We ran PET-OMat-S+D3(BJ) (machine-learned potential) on cubic Al₄SbAs₃ (P4̄3m, No. 215) and found that its polycrystalline shear modulus in the Voigt-Reuss-Hill approximation is 34.99 GPa, its Young's modulus E in the Hill approximation is 89.47 GPa, its highest phonon frequency at q = 0 for the cell used in the calculation is 385.9 cm^-1 and its enthalpy of mixing ΔH_mix from the F4̄3m end members AlSb and AlAs is 24.82 meV per atom.
We ran rigid-ion Morse (force field) on monoclinic MgZn₃Si₄O₁₂ (C2, No. 5) and found that its polycrystalline shear modulus in the Voigt-Reuss-Hill approximation is 51.85 GPa, its Young's modulus E in the Hill approximation is 129.7 GPa, its highest phonon frequency at q = 0 for the cell used in the calculation is 1009 cm^-1, its Poisson's ratio (Hill) is 0.250, its polycrystalline longitudinal sound velocity is 6.294 km/s and its transverse acoustic velocity vT in polycrystalline form is 3.633 km/s.
We ran EAM (force field) on orthorhombic Ti-Pt-Ni-Al compound TiPtNiAl₃ (Amm2, No. 38) (remark: doubtful: it relaxed to a cell whose proportions differ from the given one's by over 8%) and found that its polycrystalline shear modulus in the Voigt-Reuss-Hill approximation is 41.17 GPa, its Young's modulus E in the Hill approximation is 111.8 GPa, its Poisson's ratio (Hill) is 0.358, its polycrystalline longitudinal sound velocity is 5.170 km/s, its transverse acoustic velocity vT in polycrystalline form is 2.431 km/s and its elastic Debye temperature θD is 328.9 K.
We ran SevenNet-l3i5+D3(BJ) (machine-learned potential) on monoclinic hafnium zirconium chloride HfZrCl₈ (P2, No. 3) and found that its polycrystalline shear modulus in the Voigt-Reuss-Hill approximation is 7.34 GPa, its Young's modulus E in the Hill approximation is 18.31 GPa, its highest phonon frequency at q = 0 for the cell used in the calculation is 391.0 cm^-1 and its enthalpy of mixing ΔH_mix from the P2/c end members HfCl₄ and ZrCl₄ is 0.082 meV per atom.
We ran PET-OMAD-S (machine-learned potential) on triclinic Al₃In₃P₅As (P1, No. 1) and found that its polycrystalline shear modulus in the Voigt-Reuss-Hill approximation is 33.70 GPa, its Young's modulus E in the Hill approximation is 87.28 GPa, its highest phonon frequency at q = 0 for the cell used in the calculation is 424.9 cm^-1, its enthalpy of mixing ΔH_mix from the R3 end members In₆P₅As and Al₆P₅As is 9.178 meV per atom, its Poisson's ratio (Hill) is 0.295 and its empirically estimated Vickers hardness is 5.088 GPa.
When cubic Hg₄Te₃Se (P4̄3m, No. 215) is calculated with PBE (remark: doubtful), the polycrystalline shear modulus in the Voigt-Reuss-Hill approximation is 10.41 GPa, the Young's modulus E in the Hill approximation is 28.39 GPa, the Poisson's ratio (Hill) is 0.363, the polycrystalline longitudinal sound velocity is 2.559 km/s, the transverse acoustic velocity vT in polycrystalline form is 1.185 km/s and the elastic Debye temperature θD is 121.0 K.
We ran MACE-MPA-0 (machine-learned potential) on Fe8PbSbAs2 (I4mm) and found that its polycrystalline shear modulus in the Voigt-Reuss-Hill approximation is 27.86 GPa, its Young's modulus E in the Hill approximation is 74.17 GPa and its highest phonon frequency at q = 0 for the cell used in the calculation is 214.9 cm^-1.
We ran PBE on cubic barium tin oxide (Pm3̄m, No. 221) and found that its polycrystalline shear modulus in the Voigt-Reuss-Hill approximation is 88.45 GPa, its Young's modulus E in the Hill approximation is 217.5 GPa, its elastic stiffness coefficient c11 is 250.5 GPa, its elastic stiffness coefficient c12 is 75.82 GPa, its elastic stiffness coefficient c44 is 89.18 GPa and its Poisson's ratio (Hill) is 0.230. Experiment gives it a shear modulus of 99.9 GPa (cubic, ceramic, 298 K, about 95% dense), a Young's modulus of 244 GPa (powder, ultrasonic pulse-echo) and a Poisson's ratio of 0.22 (cubic, ceramic, 298 K, about 95% dense, derived from measured E and G).
We ran SevenNet-l3i5 (machine-learned potential) on WMo2Ge4Si2 (C2/m) and found that its polycrystalline shear modulus in the Voigt-Reuss-Hill approximation is 79.72 GPa and its Young's modulus E in the Hill approximation is 209.6 GPa.
When trigonal Ba-Ga-Sn compound BaGa₄Sn (P3m1, No. 156) is calculated with SevenNet-0 (machine-learned potential), the polycrystalline shear modulus in the Voigt-Reuss-Hill approximation is 5.05 GPa, the Young's modulus E in the Hill approximation is 14.44 GPa, the highest phonon frequency at q = 0 for the cell used in the calculation is 133.5 cm^-1, the enthalpy of mixing ΔH_mix from the P6/mmm end members BaSn₅ and BaGa₅ is 16.16 meV per atom, the Poisson's ratio (Hill) is 0.429 and the polycrystalline longitudinal sound velocity is 2.623 km/s.
When In4AsP3 (P-43m) is calculated with GFN1-xTB (tight binding), the polycrystalline shear modulus in the Voigt-Reuss-Hill approximation is 21.79 GPa, the Young's modulus E in the Hill approximation is 58.71 GPa, the enthalpy of mixing ΔH_mix from the F4̄3m end members InAs and InP is -19.45 meV per atom, the Poisson's ratio (Hill) is 0.347, the empirically estimated Vickers hardness is 3.291 GPa and the polycrystalline longitudinal sound velocity is 4.385 km/s.
When monoclinic gallium aluminum sulfide GaAlS₃ (Cc, No. 9) is calculated with PBEsol, the polycrystalline shear modulus in the Voigt-Reuss-Hill approximation is 24.24 GPa, the Young's modulus E in the Hill approximation is 58.95 GPa, the Poisson's ratio (Hill) is 0.216, the polycrystalline longitudinal sound velocity is 4.712 km/s and the transverse acoustic velocity vT in polycrystalline form is 2.837 km/s.
When monoclinic lithium aluminum gallium oxide Li₃AlGa₂O₆ (C2/m, No. 12) is calculated with revPBE, the polycrystalline shear modulus in the Voigt-Reuss-Hill approximation is 73.67 GPa, the Young's modulus E in the Hill approximation is 184.1 GPa, the highest phonon frequency at q = 0 for the cell used in the calculation is 583.5 cm^-1, the enthalpy of mixing ΔH_mix from the R3̄m end members LiAlO₂ and LiGaO₂ is 7.167 meV per atom, the Poisson's ratio (Hill) is 0.249 and the polycrystalline longitudinal sound velocity is 7.160 km/s.
We ran PET-OMat-S (machine-learned potential) on hexagonal Fe-Sn-Pb-Bi compound Fe₁₂SnPbBi₂ (P6̄m2, No. 187) and found that its polycrystalline shear modulus in the Voigt-Reuss-Hill approximation is 42.19 GPa, its Young's modulus E in the Hill approximation is 108.0 GPa, its elastic stiffness coefficient c11 is 116.7 GPa, its elastic stiffness coefficient c12 is 52.58 GPa, its elastic stiffness coefficient c13 is 57.73 GPa and its elastic stiffness coefficient c33 is 183.7 GPa.
We ran SevenNet-l3i5 (machine-learned potential) on LaYScAlO6 (R3) and found that its polycrystalline shear modulus in the Voigt-Reuss-Hill approximation is 77.97 GPa, its Young's modulus E in the Hill approximation is 200.2 GPa, its highest phonon frequency at q = 0 for the cell used in the calculation is 687.9 cm^-1, its Poisson's ratio (Hill) is 0.284, its polycrystalline longitudinal sound velocity is 6.891 km/s and its transverse acoustic velocity vT in polycrystalline form is 3.787 km/s.
We ran PET-OMat-S (machine-learned potential) on triclinic cobalt copper arsenide CoCuAs₄ (P1̄, No. 2) and found that its polycrystalline shear modulus in the Voigt-Reuss-Hill approximation is 38.18 GPa and its Young's modulus E in the Hill approximation is 100.4 GPa.